orthorhombic Mg₆HgO₇ (space group Immm, No. 71) was studied in PET-OMAD-S (machine-learned potential), where its wavenumber of the lowest-lying optical phonon at the Brillouin zone centre (negative if imaginary) equals -102.4 cm^-1.
rhombohedral WCu₅ (space group R32, No. 155) was studied in PBEsol, where its wavenumber of the lowest-lying optical phonon at the Brillouin zone centre (negative if imaginary) equals 84.21 cm^-1.
orthorhombic Ir₂CuZn₃ (space group Cmmm, No. 65) was studied in HSE06, where its wavenumber of the lowest-lying optical phonon at the Brillouin zone centre (negative if imaginary) equals 60.39 cm^-1.
trigonal GaAu₂Cu₉ (space group P3̄m1, No. 164) was studied in PBEsol, where its wavenumber of the lowest-lying optical phonon at the Brillouin zone centre (negative if imaginary) equals 67.33 cm^-1.
Within PBEsol, scheelite-type BaWO4 (space group I41/a) (+2% biaxial strain in the (001) plane) is found to have a wavenumber of the lowest-lying optical phonon at the Brillouin zone centre (negative if imaginary) of 63.47 cm^-1, an average high-frequency dielectric constant of 3.511, a n∞ (orientational average) of 1.874 and a refractive index difference ne − no of 0.002. In the lab, unstrained BaWO4 (I41/a) shows a refractive index of 1.84.
BaZnIn3 (space group I4mm) was studied in HSE06, where its wavenumber of the lowest-lying optical phonon at the Brillouin zone centre (negative if imaginary) equals 55.21 cm^-1.
Within PBEsol, cubic Sc₃FeO (space group Pm3̄m, No. 221) ((111) plane strained biaxially by -1.5%) is found to have a wavenumber of the lowest-lying optical phonon at the Brillouin zone centre (negative if imaginary) of 111.9 cm^-1.
Within PBEsol, rhombohedral Hg₇S₂Se₃Te₂ (space group R3m, No. 160) is found to have a wavenumber of the lowest-lying optical phonon at the Brillouin zone centre (negative if imaginary) of 12.84 cm^-1.
Within PBEsol, trigonal Al₅InAs₆ (space group P3̄1m, No. 162) (-1% axial strain in the [11̄00] direction) is found to have a wavenumber of the lowest-lying optical phonon at the Brillouin zone centre (negative if imaginary) of 60.01 cm^-1.
Within PET-OMAD-S (machine-learned potential), orthorhombic PbSi₅C₆ (space group Pmm2, No. 25) is found to have a wavenumber of the lowest-lying optical phonon at the Brillouin zone centre (negative if imaginary) of 107.0 cm^-1, an average κL at 300 K of 96.02 W m-1 K-1 and an average κL at 300 K (isotopically pure) of 104.2 W m-1 K-1.
tetragonal zirconium monotelluride (space group I4₁md, No. 109) was studied in r2SCAN, where its wavenumber of the lowest-lying optical phonon at the Brillouin zone centre (negative if imaginary) equals 105.8 cm^-1.
Within HSE06, rhombohedral Cs₂SeN₂ (space group R3̄m, No. 166) is found to have a wavenumber of the lowest-lying optical phonon at the Brillouin zone centre (negative if imaginary) of 55.96 cm^-1.
Within PBEsol, cubic Eu₂FeH₆ (space group Fm3̄m, No. 225) ((001) plane strained biaxially by +1%) is found to have a wavenumber of the lowest-lying optical phonon at the Brillouin zone centre (negative if imaginary) of 105.9 cm^-1.
Within PET-OMAD-S (machine-learned potential), orthorhombic La₂Pd₂Si (space group Immm, No. 71) is found to have a wavenumber of the lowest-lying optical phonon at the Brillouin zone centre (negative if imaginary) of 71.50 cm^-1.
trigonal Sc₂ZrN₃ (space group P3̄m1, No. 164) was studied in PET-OMat-S (machine-learned potential), where its wavenumber of the lowest-lying optical phonon at the Brillouin zone centre (negative if imaginary) equals 157.2 cm^-1.
Within PBEsol, tetragonal MoCr₇ (space group I4/mmm, No. 139) ((001) plane strained biaxially by -2%) is found to have a wavenumber of the lowest-lying optical phonon at the Brillouin zone centre (negative if imaginary) of 186.1 cm^-1.
Within PBEsol, HfTe (space group I41md) is found to have a wavenumber of the lowest-lying optical phonon at the Brillouin zone centre (negative if imaginary) of 94.14 cm^-1.
tetragonal Li₇O₂Cl₃ (space group I4/mmm, No. 139) (same cell size and shape as Li₇O₂Br₃) was studied in r2SCAN, where its wavenumber of the lowest-lying optical phonon at the Brillouin zone centre (negative if imaginary) equals 58.63 cm^-1, its average high-frequency dielectric constant equals 2.795, its n∞ (orientational average) equals 1.672 and its refractive index difference ne − no equals -0.005.
Within r2SCAN+D3(BJ), rhombohedral CB₄Cl₆O (space group R3m, No. 160) (at 1.5 GPa) is found to have a wavenumber of the lowest-lying optical phonon at the Brillouin zone centre (negative if imaginary) of 40.01 cm^-1.
rhombohedral Cd₂InAl₃O₈ (space group R3̄m, No. 166) was studied in PBEsol, where its wavenumber of the lowest-lying optical phonon at the Brillouin zone centre (negative if imaginary) equals 128.1 cm^-1, its average high-frequency dielectric constant equals 4.163, its average κL at 300 K equals 12.99 W m-1 K-1, its κph(300 K) perpendicular to the c axis equals 11.46 W m-1 K-1, its c-axis component of the lattice thermal conductivity tensor at 300 K equals 16.06 W m-1 K-1 and its average κL at 300 K (isotopically pure) equals 13.20 W m-1 K-1.
rhombohedral V₆Mo (space group R3̄, No. 148) (+3% (0001) biaxial strain, out-of-plane dimension fixed) was studied in r2SCAN, where its wavenumber of the lowest-lying optical phonon at the Brillouin zone centre (negative if imaginary) equals 138.4 cm^-1.
monoclinic HfSnSe₂Te₂ (space group C2/m, No. 12) ((100) plane strained biaxially by -1%) was studied in rVV10, where its wavenumber of the lowest-lying optical phonon at the Brillouin zone centre (negative if imaginary) equals 23.66 cm^-1.
AgAlSnS4 (space group I-4) was studied in SevenNet-l3i5 (machine-learned potential), where its wavenumber of the lowest-lying optical phonon at the Brillouin zone centre (negative if imaginary) equals 54.16 cm^-1.
cubic Sr₂YAuO₆ (space group Fm3̄m, No. 225) was studied in r2SCAN, where its wavenumber of the lowest-lying optical phonon at the Brillouin zone centre (negative if imaginary) equals -160.9 cm^-1, its average high-frequency dielectric constant equals 4.898, its n∞ (orientational average) equals 2.213 and its refractive index difference ne − no equals 0.000.
orthorhombic gallium niobate (space group P2₁2₁2, No. 18) was studied in PET-OMAD-S (machine-learned potential), where its wavenumber of the lowest-lying optical phonon at the Brillouin zone centre (negative if imaginary) equals 99.41 cm^-1.
tetragonal silver aluminium selenide (space group P4̄m2, No. 115) was studied in r2SCAN, where its wavenumber of the lowest-lying optical phonon at the Brillouin zone centre (negative if imaginary) equals 48.07 cm^-1 and its c-axis component of the lattice thermal conductivity tensor at 300 K equals 0.989 W m-1 K-1.
Within HSE06, orthorhombic InAlPSb (space group Pmm2, No. 25) is found to have a wavenumber of the lowest-lying optical phonon at the Brillouin zone centre (negative if imaginary) of 37.75 cm^-1.
monoclinic Sc₄GeSe₂P (space group P2/m, No. 10) was studied in PBEsol, where its wavenumber of the lowest-lying optical phonon at the Brillouin zone centre (negative if imaginary) equals 107.7 cm^-1.
tetragonal KAlSiO₄ (space group I4̄, No. 82) was studied in r2SCAN+D4, where its wavenumber of the lowest-lying optical phonon at the Brillouin zone centre (negative if imaginary) equals 79.91 cm^-1, its average high-frequency dielectric constant equals 2.268, its n∞ (orientational average) equals 1.506 and its refractive index difference ne − no equals -0.004. In the lab, KAlSiO4 (kaliophilite) shows a size of the birefringence of 0.005 (single crystal, at 589 nm). In the lab, KAlSiO4 (kalsilite, P63) shows a refractive index of 1.54 (at 589 nm, single listed value).
Within PBEsol, monoclinic ScYO₄ (space group Cm, No. 8) is found to have a wavenumber of the lowest-lying optical phonon at the Brillouin zone centre (negative if imaginary) of 163.8 cm^-1, an average high-frequency dielectric constant of 4.587, an average κL at 300 K of 11.55 W m-1 K-1, an average κL at 300 K (isotopically pure) of 11.55 W m-1 K-1 and a n∞ (orientational average) of 2.142.
monoclinic GaCl₂I (space group C2/m, No. 12) (at 1.5 GPa) was studied in LDA, where its wavenumber of the lowest-lying optical phonon at the Brillouin zone centre (negative if imaginary) equals 26.47 cm^-1.
BaSi2 (space group P6/mmm) (-1% uniaxial strain along [11-20]) was studied in r2SCAN, where its wavenumber of the lowest-lying optical phonon at the Brillouin zone centre (negative if imaginary) equals -90.64 cm^-1.